Simulation summary

Task: estimate the GGA-PBEsol result for Mg3ZnSi2O8 in P-3m1.
Answer: lattice constant a 5.935 Å, c lattice constant 4.798 Å, crystal density 3.659 g/cm^3, nearest-neighbor distance averaged over all atoms 1.774 Å and mean nearest-neighbour (NN) distance of silicon for a coordination number of 4 1.657 Å

Q: What does PBE0@PBE give for a (112̄0) slab of GaCaGeH in P3m1 (thickness t = 4.2 Å)?
A: The ionization potential (IP) is 4.50 eV.

Q: What does HSE06@PBE give for a (112̄0) slab of AlGaInAs₃ in P3m1 (thickness t = 4.1 Å)?
A: The ionization potential (IP) is 5.70 eV.

Q: What does GGA-PBE give for the (001) surface of Ni in Fm-3m (3.5 Å film)?
A: The magnetic moment is 0.72 Bohr magnetons per atom.

Q: What does LDA give for a (001) slab of CoRuSi₂ in P2₁ (thickness t = 9.1 Å)?
A: The calculated band gap is 0.00 eV.

Q: What does GGA-PBEsol give for ordered Si₂.₅Ge₀.₅C₂ in Cm?
A: The calculated band gap is 0.00 eV.

Q: What does SCAN give for the (0001) surface of SiGe in P-6m2 (19.4 Å film, hydrogen-capped)?
A: The excess energy per unit surface area vs. the bulk and free H₂ molecules is 0.321 J/m2.

Task: estimate the GGA-PBEsol result for a (010) slab of NiPtGe₂ in P2₁/m (thickness t = 3.6 Å).
Answer: nearest-neighbor distance averaged over all atoms 2.412 Å, film thickness (nucleus to nucleus) 2.725 Å and shortest interatomic contact 2.382 Å

Task: estimate the PET-OMat-S (machine-learned potential) result for Hf2Ti2CN3 in R-3m.
Answer: Voigt–Reuss–Hill shear modulus 156.7 GPa, VRH Young's modulus 388.1 GPa, single-crystal elastic constant C11 451.0 GPa, single-crystal elastic constant C12 134.0 GPa, single-crystal elastic constant C13 156.6 GPa and single-crystal elastic constant C33 427.1 GPa

Task: estimate the GGA-PBE result for the (11-20) surface of rhombohedral Bi in R-3m (9.2 Å film) (remark: doubtful).
Answer: average DOS within approximately ±0.2 eV of the Fermi level 0.236 states/eV per atom

Q: What does GGA-PBEsol give for a (010) surface slab of FeCo (approx. thickness: 10 Å, orientation: {110} (parent cubic basis))?
A: The average DOS within approximately ±0.2 eV of the Fermi level is 0.920 states/eV per atom, the spin polarization around the Fermi energy is -65.24 % and the largest single-site spin moment (m_max) is 2.828 μB.

Q: What does GGA-PBEsol give for a (001) slab of Zr₂MgO₅ in Cmcm (thickness t = 10.4 Å)?
A: The specific surface energy is 1.63 J/m2.

Task: estimate the LDA result for a two-dimensional structure of ordered In₀.₅Ga₀.₅Se in P3̄m1 (2L).
Answer: calculated smallest valence-to-conduction band gap at the same k-point 1.055 eV

Q: What does MACE-MPA-0 (machine-learned potential) give for Zn₂SnO₄ (dizinc stannate) in Pbam?
A: The bulk modulus B0 is 149 GPa.
When Zn2SnO4 (inverse cubic spinel, Fd-3m) is measured, the bulk modulus is 150 GPa (300 K, high-pressure synchrotron powder XRD).

Task: estimate the PBE+D3(BJ) result for WSSe in P6̄m2.
Answer: lattice constant a 3.214 Å and c lattice constant 24.93 Å

Q: What does r²SCAN give for B12P6As3Bi2Sb in Pm?
A: The mixing energy relative to B₄P₂AsSb and B₄P₂AsBi in the Pmm2 structure is 0.661 meV per atom.

Q: What does rigid-ion Morse (force field) give for ordered Sr₀.₆Ca₀.₄O in C2/m?
A: The Voigt–Reuss–Hill shear modulus is 49.10 GPa, the VRH Young's modulus is 124.5 GPa, the Hill-averaged Poisson ratio is 0.268, the speed of sound (longitudinal, polycrystalline) is 5.856 km s⁻¹, the transverse elastic wave velocity in the polycrystal is 3.298 km s⁻¹ and the Debye characteristic temperature from elastic data is 437.6 K.

Q: What does PBE+D3(BJ) give for a two-dimensional structure of AsPTe₃ in C2/m (1 monolayer)?
A: The electron effective mass m* is 0.12 m₀.

Task: estimate the r²SCAN result for SnZrHf₆O₁₆ in Amm2 (remark: doubtful: the reference from which the result counts may be unsound).
Answer: mixing energy relative to Hf₃ZrO₈ and Hf₃SnO₈ in the I4̄2m structure 3.364 meV per atom

Q: What does LDA give for Ta2VCN2 in Amm2?
A: The volume is 10.8 A^3/atom.

Q: What does WC give for a sheet of PdZrWS6 in Cm (1 layer) (remark: doubtful)?
A: The workfunction is 6.02 eV.

Task: estimate the r²SCAN result for ordered PbS₀.₅Se₀.₅ in Cm.
Answer: volume 29.2 A^3/atom

Task: estimate the GGA-PBEsol result for a (100) slab of PdPtGeSi in Pmn2₁ (thickness t = 5.3 Å).
Answer: calculated band gap 0.00 eV

Task: estimate the SevenNet-l3i5 (machine-learned potential) result for the point defect O_N (next to 1 Al and 4 Sc) in Al₂ScN₃ in P3̄m1 (substitution level 1/18).
Answer: substitutional energy -2.71 eV

Q: What does MACE-MPA-0 (machine-learned potential) give for CuScTe₂ in P3m1 (remark: without LO-TO splitting)?
A: The highest optical phonon frequency at Γ is 214 cm⁻¹.

Task: estimate the PET-OMat-S (machine-learned potential) result for ordered Sn₀.₁Ge₀.₇Si₀.₂ in R3m.
Answer: ΔEf 0.05 eV per atom

Task: estimate the LDA result for a (112̄0) slab of ordered Sn₂.₅Ge₀.₅C₂ in R3m (thickness t = 3.7 Å).
Answer: ionization potential (IP) 5.16 eV

Task: estimate the PET-MAD-S 1.6 (machine-learned potential) result for a neutral Ta vacancy in ZrTaC2 in R-3m (28-atom cell, from the pure elements).
Answer: formation energy E_f 6.39 eV

Q: What does HSEsol give for a (112̄0) slab of Pb₅S₃SeTe in R3m (thickness t = 8.6 Å)?
A: The conduction band minimum below the vacuum level is 3.34 eV.

Q: What does PBE+D3(BJ) give for InGa3Se2S2 in P3m1?
A: The lattice constant a is 3.750 Å and the c lattice constant is 15.91 Å.

Q: What does GGA-PBEsol give for the point defect Pt_Fe in Fe₂KAs₂ in I4/mmm (substitution level 1/10)?
A: The average DOS within approximately ±0.4 eV of the Fermi level is 0.718 states/eV per atom, the spin polarization around the Fermi energy is -18.79 % and the largest single-site spin moment (m_max) is 1.656 μB.

Q: What does GGA-PBEsol give for a (100) slab of ZnCd₂S₃ in C2 (thickness t = 6.0 Å)?
A: The specific surface energy is 0.49 J/m2.